We ran M05 on SrIn2O4 (space group Pnma) (-2% biaxial strain in the (010) plane) and found that its calculated band gap is 4.55 eV. In experiments on unstrained SrIn2O4 (tunnel structure, Pnma), the band gap is 3.6 eV.

We ran HISS on the lanthanum aluminum germanide La2Al3Ge (space group #25) and found that its calculated band gap is 0.00 eV.

We ran HSE06 on Ta2NbSi2 (space group P4/mbm) and found that its calculated band gap is 0.00 eV.

We ran GW (G0W0 from PBE) on the cesium mercury selenide Cs2HgSe2 (space group #139) and found that its calculated band gap is 3.50 eV. Experimentally, Cs2HgSe2 (Pbam) has a band gap of 2.9 eV (powder, diffuse reflectance).

We ran PBEsol on intermetallic Nb2VRh (space group #123) (+3% equibiaxial strain in (001)) and found that its calculated band gap is 0.00 eV.

When ordered Mg0.25Cd0.75Te (space group #215) is calculated with HSE06, the calculated band gap is 1.92 eV.

When intermetallic YPdCu4 (space group #160) (cell parameters taken from YPdAu4) is calculated with r2SCAN+SOC, the calculated band gap is 0.00 eV.

When LaTaN2O (space group #46) is calculated with DSH+SOC, the calculated band gap is 2.02 eV. Measurements on LaTaN2O (alloy, C2/m) find a band gap of 1.9 eV (optical measurement).

When the cadmium tin oxide Cd2Sn3O8 (space group #12) (at 6 GPa) is calculated with vdW-DF2, the calculated band gap is 0.82 eV.

When the sodium lithium zirconium selenide NaLiZrSe3 (space group #12) is calculated with HSE06, the calculated band gap is 1.87 eV.

When the rubidium iron selenide RbFeSe2 (space group #15) is calculated with HSE12s, the calculated band gap is 2.37 eV.

We ran PBEsol on intermetallic LaZnGa2 (space group #166) and found that its calculated band gap is 0.00 eV.